Calculated properties

With r2SCAN, we obtain for monoclinic Sc2Ni3Sn2 (Cm) a cell volume per atom of 16.8 A^3/atom. Calculations on Ni3PdCu2Sn2 (Pn-3m) with MACE-MPA-0 (machine-learned potential) (remark: doubtful: the cell and its end members may not have kept one structure) yield an energy of mixing ΔE_mix (reference states: Ni2CuSn and Pd2CuSn, both in space group Fm-3m) of 28.80 meV atom⁻¹. Calculations on the neutral B vacancy (3-fold site) in orthorhombic cesium octahydrotriborate (Cmcm) (72-atom cell) with PBEsol yield a total spin moment m_s of the cell of 1 μB and a largest on-site spin moment of 0.071 μB. Calculations on a neutral Mo antisite on the W site (next to 6 Se) in orthorhombic W3MoSe6Te2 (Imm2) (24-atom cell) with r2SCAN+rVV10 yield an average outward relaxation of the first-neighbor shell around the defect of 0.002 Å and a largest host-atom relaxation distance of 0.009 Å. Calculations on a (10-10) thin film of YNb2B6 (about 14 Å thick ({11-20} on the underlying hexagonal axes), with V for the outermost Nb) with HSE06 yield a work function φ of 5.64 eV. With r2SCAN, we obtain for the (101) surface of Nb4WSi3 (I4/mcm) (11.2 Å film) a specific surface energy of 2.39 J m⁻². With PBEsol, we obtain for a Rh2O3(II)-type ferric oxide(100) slab (6.9 Å film) a net spin moment of 0.80 μB per atom. With PBEsol, we obtain for the neutral Mg vacancy in tetragonal ordered Mg0.5Zn0.5Ga3 (P4/mmm) (32-atom cell) a near-Fermi-level density of states (DOS, window half-width ≈ 0.4 eV) of 0.369 states/eV per atom. Calculations on high-temperature LaIr2Si2 with PBEsol yield a theoretical band gap of 0.00 eV. Experiment gives it a band gap of 0 eV (a metal, no gap). With HISS+SOC, we obtain for the neutral N vacancy (next to 6 Ti) in triclinic Ti5Hf2C2N5 (P-1) (28-atom cell) a near-Fermi-level density of states (DOS, window half-width ≈ 0.4 eV) of 0.256 states/eV per atom. With r2SCAN, we obtain for Pd substituting for Ag (next to 9 Ag and 3 Al) in Ag2Cu3Al2 (P3m1) (6.25% Pd) a unit-cell parameter a of 2.789 Å, a c lattice constant of 29.62 Å, a ⟨d⟩ from the doped site to its 12 NNs of 2.816 Å and a relative change in volume per atom of -0.308 %. With PBEsol, we obtain for a tetragonal SrCuIn3(100) slab (I4mm) (9.0 Å film) a work function φ of 3.65 eV. With HSE06, we obtain for a monoclinic Sc2CuGa2(010) slab (C2/m) (4.1 Å film) a near-Fermi-level density of states (DOS, window half-width ≈ 0.2 eV) of 0.520 states/eV per atom. With PET-OMAD-S (machine-learned potential), we obtain for monoclinic HfZrTiPtAu2Al3 (Pm) a compression modulus of 141 GPa. Calculations on a (001) film of IrNiO4 (about 10 Å thick (on the ordered crystal's own axes), with N for the outermost O) with HSE06 (remark: doubtful) yield a theoretical band gap of 0.32 eV. Calculations on orthorhombic CaMgNi2In4 (Amm2) with PBEsol yield a near-Fermi-level density of states (DOS, window half-width ≈ 0.4 eV) of 0.432 states/eV per atom. With vdW-DF3-opt1, we obtain for a monoclinic Zr2PtGe(100) slab (P21/m) (10.2 Å film) a near-Fermi-level density of states (DOS, window half-width ≈ 0.2 eV) of 0.731 states/eV per atom. With TM, we obtain for rhombohedral V2GaC (R3m) a near-Fermi-level density of states (DOS, window half-width ≈ 0.2 eV) of 0.521 states/eV per atom and a mean Fermi velocity ⟨v_F⟩ of 3.253 10⁵ m/s. With SevenNet-0+D3(BJ) (machine-learned potential), we obtain for the (100) surface of Ca2CuF8 (C2/m) (4.4 Å film) a specific surface energy of 0.75 J m⁻². With HSE06, we obtain for a triclinic H2InPO5(001) slab (P-1) (13.0 Å film) a theoretical lowest direct bandgap of 5.144 eV. With PBEsol, we obtain for a monoclinic Fe2Pd3Ni(100) slab (C2/m) (11.8 Å film) a nearest-neighbor distance averaged over all atoms of 2.530 Å, a distance between the top and bottom atomic planes of the slab of 10.43 Å and a minimum nearest-neighbour distance of 2.458 Å. With WC, we obtain for a monoclinic Y2ScAlO6(010) slab (P21/c) (8.3 Å film) a conduction band minimum below the vacuum level of 2.30 eV. Calculations on orthorhombic BaSrRh2Co2Sn4 (Imma) with r2SCAN yield an average distance from Sr to its 18 nearest neighbors of 3.519 Å. Calculations on the neutral Sn vacancy (8-fold site) in tetragonal Sr2AgSn5 (I4mm) (32-atom cell) with r2SCAN yield a near-Fermi-level density of states (DOS, window half-width ≈ 0.4 eV) of 0.393 states/eV per atom. Calculations on a monoclinic Pb2Sn2SeTe3(010) slab (C2/m) (4.4 Å film) with PBEsol yield a VBM depth below vacuum of 4.47 eV. Calculations on a Co atom occupying a Ni lattice site in orthorhombic MgNiSn2 (Cmmm) (1 in 9) with MACE-MPA-0 (machine-learned potential) yield a substitution energy E_sub of 0.46 eV. With LDA, we obtain for an orthorhombic LaSO(110) slab (Cmce) (10.7 Å film) a conduction band minimum below the vacuum level of 2.16 eV. With vdW-DF3-opt1, we obtain for neutral interstitial La in orthorhombic Mg4La2NiAu (Amm2) (32-atom cell) a near-Fermi-level density of states (DOS, window half-width ≈ 0.4 eV) of 0.667 states/eV per atom. Calculations on the (001) surface of CuZrF6 (C2/m) (8.3 Å film) with HSE06 (remark: doubtful) yield a VBM depth below vacuum of 10.62 eV. Calculations on a neutral Hg vacancy in RbHg2F5 (Immm) (32-atom cell) with r2SCAN yield a total spin moment m_s of the cell of 2 μB and a largest on-site spin moment of 0.317 μB. With vdW-DF3-opt2, we obtain for tetragonal ordered CoGa0.2Al0.8 (P4/mmm) a theoretical band gap of 0.00 eV. With r2SCAN+rVV10, we obtain for a Li atom occupying a Ga lattice site in tetragonal FeCo5Ga2 (I4/mmm) (1 in 8) (remark: doubtful: it includes the strain energy of another functional's geometry) a substitution energy E_sub of 0.57 eV.